DFT results

Ba2TiSnO6 (#225); HSEsol; theoretical Eg (direct) 4.310 eV
Mg4VN4 (#215), (001) in-plane biaxial strain of +2.4%, no out-of-plane cell relaxation; LDA; density of states within about 0.2 eV of the Fermi energy 0.351 states/eV per atom; spin polarization near EF 99.97 %; maximum local spin moment 1.180 Bohr magnetons
ordered Mg0.25Zn0.75O (#25), -1.6% [100] uniaxial strain; rigid-ion Morse (force field); strain energy Es 0.956 meV/atom; uniaxial stress σ (positive in tension) -1.661 GPa
Hf2CN (#164); PBE; wavenumber of the lowest-lying optical phonon at the Brillouin zone centre (negative if imaginary) 131.4 cm^-1
BaCoF4 (Cmc21); r2SCAN; unit cell dimension a 4.187 Å; lattice parameter b 14.44 Å; c lattice constant 5.888 Å; crystallographic density Dx 5.082 g/cc; average distance from each atom to its closest neighbor 2.116 Å; minimum first-shell distance around Ba 2.630 Å [experiment: a = 4.217, b = 14.657, c = 5.866 Å (296 K, diffraction, on the paper's own axes), density 4.98 g/cm³ (single crystal)]
YScN2 (P-3m1); HSE06 (remark: doubtful: the step to a band edge, which was taken from another method's bands, may not hold here); theoretical E_gap 0.82 eV
LaHfNO2 (#51); MS2; electron effective mass 0.51 m_e
PbSn4S5 (I4/mmm), +2% uniaxial strain along [110], other dimensions held; LDA; strain energy Es 4.760 meV/atom; uniaxial stress σ (positive in tension) 3.042 GPa
Mn2Cu3 (#139); PBEsol; volume per atom 12.3 Å³/atom
Ge2Si (#119), -1% (110) biaxial strain; PET-MAD-S 1.6 (machine-learned potential); volume per atom 21.6 Å³/atom
Pb2SnTi3O9 (#123); LDA (remark: doubtful); electron effective mass 0.59 m_e
PdNi3Ge2Si2 (#6), +1.6% (100) biaxial strain; LDA; density of states within about 0.2 eV of the Fermi energy 0.296 states/eV per atom; average of the two in-plane principal stresses (tension taken as positive) 3.488 GPa
Cd3Zn3S4Se2 (P3m1); Stillinger-Weber (force field); bulk modulus B 72 GPa
SnSiGe2O8 (#2), (001) in-plane biaxial strain of +1%, no out-of-plane cell relaxation; HSE06@PBE; theoretical E_gap 3.52 eV
WMoS2Se2 (Cm), -1.5% biaxial strain in the (100) plane; PBE+D3(BJ); hole effective mass (harmonic mean over directions) 0.871 m_e; strain energy Es 7.042 meV/atom; average of the two in-plane principal stresses (tension taken as positive) -4.015 GPa
ScAlO3 (#155), (10-10) in-plane biaxial strain of +1.5%, no out-of-plane cell relaxation; HSE06 (remark: doubtful: the step to a band edge, which was taken from another method's bands, may not hold here); theoretical Eg (direct) 6.332 eV
AgNO2 (Imm2), +1.2% uniaxial strain along [100]; PET-MAD-S 1.6+D3(BJ) (machine-learned potential) (remark: without LO-TO splitting); top zone-centre optical mode 1292 cm^-1
CuInTe2 (R-3m); SevenNet-l3i5 (machine-learned potential); volume per atom 25.4 Å³/atom [experiment: CuInTe2 (I-42d): volume 29.33 Å³/atom (diffraction)]
vacancy-ordered double perovskite Cs2TeCl6 (Fm-3m), -2.4% uniaxial strain along [110], other dimensions held; HSE06; theoretical E_gap 3.53 eV [experiment: unstrained Cs2TeCl6 (Fm-3m): optical gap 2.51 eV (powder, optical absorption edge)]
diamond cubic Si; PBEsol; volume per atom 20.1 Å³/atom [experiment: volume 20.02 Å³/atom (298 K, diffraction)]
Co3Pd (#187); PBEsol; volume per atom 11.6 Å³/atom
Sb2O3 (#164); PBE; crystallographic density Dx 6.710 g/cc; average distance from each atom to its closest neighbor 2.284 Å; unit cell dimension a 3.810 Å; c lattice constant 5.740 Å; average of the 7 shortest interatomic distances from the Sb site 2.426 Å [experiment: Sb2O3 (valentinite, Pccn): density 5.67 g/cm³ (listed as specific gravity)]
PbV3Ge4 (#38); PBE; formation energy from the elements 0.29 eV/atom
LaYAl2O6 (I-42m); GW (G0W0 from PBE); theoretical E_gap 5.27 eV
NbTi (#65), using the NbMn cell parameters; PBE; theoretical E_gap 0.00 eV
tetragonal ZrO2; PW91; electron effective mass 0.77 m_e
CuAu-type NiPt; LDA (VWN) (remark: doubtful: it includes the strain energy of another functional's geometry); structural energy difference relative to the P2 form -38.73 meV/atom
ordered W0.6Mo0.4Si2 (#69), under +1.2% shear between [100] and [001]; PBEsol; density of states within about 0.4 eV of the Fermi energy 0.124 states/eV per atom; strain energy Es 0.873 meV/atom; shear component of the stress tensor 1.788 GPa
Ru2CoNi2Si10 (#160), at a pressure of 4 GPa; PBEsol; volume per atom 13.3 Å³/atom
w-BN (#186), +3% [11-20] uniaxial strain; GLLB-SC; theoretical E_gap 7.71 eV [experiment: unstrained BN (phase not stated): band gap 5.8 eV (298 K)]
Sn2VTe3S2Se (#156); PBE+D3(BJ); crystallographic density Dx 6.048 g/cc; average distance from each atom to its closest neighbor 2.677 Å; unit cell dimension a 3.754 Å; c lattice constant 18.32 Å; average of the 6 shortest interatomic distances from the V site 2.591 Å
ordered In0.5Al1.5O3 (#146); LDA; theoretical E_gap 3.87 eV